DFT results

At the PBEsol level, NaLiAl2S4 [C2221] shows a formation enthalpy of -1.22 eV per atom.
At the r2SCAN+rVV10 level, tetragonal Fe9PtNi2 [P4/mmm, tetragonal] (remark: doubtful: it includes the strain energy of another functional's geometry) shows a formation enthalpy of -0.07 eV per atom.
According to LDA, monoclinic Ga2NSb [Cm, monoclinic] (remark: doubtful: it includes the strain energy of another functional's geometry) has a formation enthalpy of -0.08 eV per atom.
At the LDA level, tetragonal VSbO3 [P4mm, tetragonal] (remark: not the ground state; doubtful: it includes the strain energy of another functional's geometry) shows a formation enthalpy of -1.96 eV per atom.
At the TPSS level, trigonal Ti4Al2CO [P-3m1, trigonal] (remark: doubtful: it includes the strain energy of another functional's geometry) shows a formation enthalpy of -1.15 eV per atom.
At the r2SCAN+rVV10 level, Hg4SSeTe2 [P4/mmm] (remark: doubtful: it includes the strain energy of another functional's geometry) shows a formation enthalpy of -0.04 eV per atom.
At the SCAN level, orthorhombic HfGeO4 [Cmmm, orthorhombic] shows a formation enthalpy of -2.81 eV per atom.
According to PBE, MgMnOS [Cm] has a formation enthalpy of -1.37 eV per atom.
At the PBE+D3(BJ) level, HfZrTiSe6 [P3m1] shows a formation enthalpy of -1.25 eV per atom.
At the LDA level, Ti3Mn3InP [Amm2] (remark: doubtful: it includes the strain energy of another functional's geometry) shows a formation enthalpy of -0.27 eV per atom.
According to SevenNet-0 (machine-learned potential), hexagonal MgS [P63mc, hexagonal] has a formation enthalpy of -1.41 eV per atom. Measurements on MgS (Fm-3m) find a formation enthalpy of -346 kJ/mol (298.15 K).
According to PET-OMat-S (machine-learned potential), cubic Li2AgAu [Fm-3m, cubic] has a formation enthalpy of -0.41 eV per atom.
According to PBEsol, SrCaCu2Se4 [P4/mmm] (remark: doubtful: it includes the strain energy of another functional's geometry) has a formation enthalpy of -0.92 eV per atom.
According to PET-OMat-S+D3(BJ) (machine-learned potential), monoclinic B3V3N8 [Pm, monoclinic] has a formation enthalpy of -0.58 eV per atom.
According to PBEsol, orthorhombic LiNbO3 [Amm2, orthorhombic] has a formation enthalpy of -2.58 eV per atom. In experiments on LiNbO3 (rhombohedral, R3c), the formation enthalpy is -1342 kJ/mol (powder, 298 K, oxide melt solution calorimetry with thermochemical cycle).
At the PBEsol level, L12 Pt3In [Pm-3m, cubic] (remark: doubtful: it includes the strain energy of another functional's geometry) shows a formation enthalpy of -0.38 eV per atom.